DFT results

hybrid DFT (HSE06) run on BaLa₂O₄ [Cmcm, #63] finished: computed widest gap near the Fermi level = 4.001 eV, computed gap between filled and empty levels = 4.001 eV
hybrid DFT (HSE06) run on Mg₂SiO₄ [Cmc2₁, #36], Mn substitutional on Si, site fraction 1/6 finished: computed widest gap near the Fermi level = 3.703 eV, computed gap between filled and empty levels = 3.703 eV, net spin moment of the cell = 3 μB, largest spin moment on one atom = 2.697 μB [measured: undoped Mg2SiO4 (forsterite, Pnma): band gap = 8.8 eV]
r²SCAN+rVV10 run on B3 LiCl, Cd substitutional on Li, site fraction 1/27 finished: computed widest gap near the Fermi level = 3.936 eV, computed gap between filled and empty levels = 0.663 eV [measured: undoped LiCl (rock salt, Fm-3m): band gap = 9.4 eV (mostly low-temperature values)]
N12-SX run on Rb₂ZnP₂Se₆ [P1̄, #2], neutral Zn-site vacancy, 44-atom host supercell finished: computed widest gap near the Fermi level = 2.354 eV, computed gap between filled and empty levels = 2.354 eV
RS-DDH run on LN-type ZnTiO₃, Sn substitutional on Ti, site fraction 1/8 finished: computed widest gap near the Fermi level = 4.809 eV, computed gap between filled and empty levels = 4.809 eV [measured: undoped ZnTiO3 (R-3): band gap = 3.1 eV]
HSE06+D3(BJ) run on rhombohedral As₂Te₃ finished: computed widest gap near the Fermi level = 0.486 eV, computed gap between filled and empty levels = 0.486 eV [measured: As2Te3 (amorphous): optical gap = 0.83 eV (298 K, Tauc gap)]
MS2 run on LiMgN [F4̄3m, #216], Cd substitutional on Li, site fraction 1/16 finished: computed widest gap near the Fermi level = 2.073 eV, computed gap between filled and empty levels = 0.000 eV [measured: undoped LiMgN (alloy, Fm-3m): band gap = 3.2 eV (photoacoustic spectroscopy)]
r²SCAN+D3(BJ) run on 2H-SnS2 [P-3m1], neutral S-on-Sn antisite, 27-atom cell finished: computed widest gap near the Fermi level = 1.767 eV, computed gap between filled and empty levels = 1.767 eV [measured: SnS2 (P-3m1): band gap = 2.22 eV (single crystal, n-type, grown by chlorine vapor transport)]
HSE03 run on K₂Sn₂S₅ [C2/c, #15], Se substitutional on S (site 1 of 3), site fraction 1/20 finished: computed widest gap near the Fermi level = 2.187 eV, computed gap between filled and empty levels = 2.187 eV [measured: undoped K2Sn2S5 (monoclinic, C2/c): band gap = 2.36 eV]
DD-r²SCANH run on CsVN2 [Fd-3m] finished: computed widest gap near the Fermi level = 0.953 eV, computed gap between filled and empty levels = 0.953 eV
hybrid DFT (HSE06) run on ordered CdSe₀.₂₅Te₀.₇₅ [Pc, #7] finished: computed widest gap near the Fermi level = 1.304 eV, computed gap between filled and empty levels = 1.304 eV
r²SCAN+SOC run on GaAlBP₃ [P3m1, #156], S substitutional on P (next to 1 B), site fraction 1/27 finished: computed widest gap near the Fermi level = 1.180 eV, computed gap between filled and empty levels = 0.000 eV
hybrid DFT (HSE06) run on TeO₃ [R3̄c, #167], Ta substitutional on Te, 6.25% Ta doping finished: computed widest gap near the Fermi level = 2.867 eV, computed gap between filled and empty levels = 0.000 eV [measured: undoped TeO3 (R-3c): band gap = 3.1 eV (reanalysis of a published diffuse reflectance spectrum)]
GW (G0W0 from r²SCAN) run on YSc₆InN₈ [C2/m, #12] finished: computed widest gap near the Fermi level = 1.280 eV, computed gap between filled and empty levels = 1.280 eV
r²SCAN+D3(BJ) run on thortveitite-type In₂Si₂O₇ finished: computed widest gap near the Fermi level = 3.683 eV, computed gap between filled and empty levels = 3.683 eV
hybrid DFT (HSE06) run on ordered Na₂AgP₀.₅Sb₀.₅ [Amm2, #38], neutral Sb-site vacancy, 32-atom host supercell finished: computed widest gap near the Fermi level = 0.829 eV, computed gap between filled and empty levels = 0.000 eV
hybrid DFT (HSE06) run on ordered Sn₀.₂₅Ge₀.₅Si₀.₂₅Se₂ [P2, #3] finished: computed widest gap near the Fermi level = 2.659 eV, computed gap between filled and empty levels = 2.659 eV
mBJ run on powellite (CaMoO₄) finished: computed widest gap near the Fermi level = 4.282 eV, computed gap between filled and empty levels = 4.282 eV [measured: band gap = 3.79 eV (tetragonal scheelite, powder, UV-vis diffuse reflectance)]
TASK run on AgInP₂Se₆ [P3̄1c, #163], Au substitutional on Ag, site fraction 1/4 finished: computed widest gap near the Fermi level = 1.211 eV, computed gap between filled and empty levels = 1.211 eV
DFT (r2SCAN) run on Cd3Zn2S5 [C2], P substituting for S (site 2 of 3), 6.67% P finished: computed widest gap near the Fermi level = 1.690 eV, computed gap between filled and empty levels = 0.000 eV
evGW@r²SCAN run on cubic CaSiO3 perovskite [Pm-3m], Sr substituting for Ca, 7.14% Sr finished: computed widest gap near the Fermi level = 6.925 eV, computed gap between filled and empty levels = 6.925 eV
hybrid DFT (HSE06) run on BeCd₃Te₄ [I4̄2m, #121], Ga substitutional on Cd (site 1 of 2), site fraction 1/15 finished: computed widest gap near the Fermi level = 1.136 eV, net spin moment of the cell = 1 μB, largest spin moment on one atom = 0.202 μB
DD-r²SCANH run on chalcopyrite ZnSnP₂, Bi substitutional on P, site fraction 1/16 finished: computed widest gap near the Fermi level = 1.178 eV, computed gap between filled and empty levels = 1.178 eV [measured: undoped ZnSnP2 (I-42d): band gap = 1.45 eV (298 K)]
DFT (PBEsol) run on Zr₆S₃Se₈Cl, two-dimensional crystal, well-separated dopants finished: computed widest gap near the Fermi level = 0.448 eV, computed gap between filled and empty levels = 0.000 eV
hybrid DFT (HSE06) run on K₂Cd₃SnP₄ [P1, #1], neutral interstitial Ar atom, 30-atom host supercell finished: computed widest gap near the Fermi level = 0.204 eV, computed gap between filled and empty levels = 0.204 eV
hybrid DFT (HSE06) run on ordered Ga₀.₇₅Al₀.₂₅P [C222₁, #20], In substitutional on Al, site fraction 1/8 finished: computed widest gap near the Fermi level = 2.287 eV, computed gap between filled and empty levels = 2.287 eV
revTPSS run on SnGe4S2Te3 [Cm] finished: computed widest gap near the Fermi level = 0.280 eV, computed gap between filled and empty levels = 0.280 eV
hybrid DFT (HSE06) run on CaF2 [Fm-3m], Ti substituting for Ca, 1 in 16 finished: computed widest gap near the Fermi level = 5.857 eV, computed gap between filled and empty levels = 3.448 eV, net spin moment of the cell = 2 μB, largest spin moment on one atom = 1.632 μB [measured: undoped CaF2 (fluorite, Fm-3m): band gap = 12.0 eV]
DD-RSH-CAM run on BaTa₂O₆ [C2/m, #12] finished: computed widest gap near the Fermi level = 7.241 eV, computed gap between filled and empty levels = 7.241 eV [measured: BaTa2O6 (orthorhombic): band gap = 4.1 eV]
SOGGA run on Ti2Cl3I3 [Amm2], Sn substituting for Ti, 1 in 8 (remark: doubtful: the moment doesn't fit the electron count, so bands are partly filled on this k-mesh) finished: computed widest gap near the Fermi level = 0.506 eV, computed gap between filled and empty levels = 0.000 eV
revM06 run on Ga7AlAs8 [Fmm2] finished: computed widest gap near the Fermi level = 3.210 eV, computed gap between filled and empty levels = 3.210 eV
DFT (r2SCAN) run on ordered Ge₁.₅Si₁.₅C₄ [R3m, #160], P substitutional on Si (site 2 of 3), 8.33% P doping finished: computed widest gap near the Fermi level = 0.653 eV, computed gap between filled and empty levels = 0.000 eV